According to DFT-PBE, a substitutional tellurium impurity at the bromine site in strontium hydride bromide (SrHBr) (No. 129) (1/16 substitution) has a total magnetic moment per cell of 1 μB and a highest spin magnetic moment among all atomic sites of 0.434 μB. According to PET-MAD-S 1.6+D3(BJ) (machine-learned potential), GeHfSiN₄ (No. 11) has a highest Γ-point phonon frequency of the simulation cell of 998.8 cm⁻¹. According to DFT-PBEsol, the (11-20) surface of ordered InP₀.₅Sb₀.₅ (No. 160) (8.8 Å thick) has an IP of 4.9 eV. At the r2SCAN+rVV10 level, a substitutional molybdenum impurity at the tungsten site in WNbSe₄ (No. 187) (1/4 substitution) shows a substitutional energy of -0.5 eV. According to DFT-PBE, Bi₂Ag₂KCs₃ (No. 6) has a compression modulus of 12 GPa. Experimentally, GaP (F-43m) has a volume of 20.24 Å³/atom (diffraction). At the r2SCAN+rVV10 level, gallium(III) phosphide (GaP) shows a mean atomic volume of 20 Å³ per atom. According to HSE06@PBE, the (010) surface of calcium zirconium sulfide (CaZrS₃) (No. 62) (3.7 Å thick) has a computed direct gap Eg,dir of 3.463 eV. According to DFT-PBEsol, a substitutional vanadium impurity at the titanium site in TiHf₂C₃ (No. 164) (1/4 substitution) has a substitutional energy of 1.0 eV. According to DFT-HSE06, a 2D slab of B₄P₃N has an IP of 5.6 eV. At the DFT-PBE level, the (0001) surface of covellite cupric sulfide (13.7 Å thick) shows an E_vac − EF of 3.7 eV. According to DFT (LDA), the (100) surface of ordered W₀.₅Mo₀.₅Si₂ (No. 12) (11.7 Å thick) has a mean density of states in a window of roughly ±0.2 eV centred on EF of 0.408 states/eV per atom. At the DFT (LDA) level, the (100) surface of ordered Ge₀.₅Si₀.₅O₂ (No. 31) (4.2 Å thick) (remark: doubtful: it includes the strain energy of another functional's geometry) shows an E_surf of 2.7 J/m^2.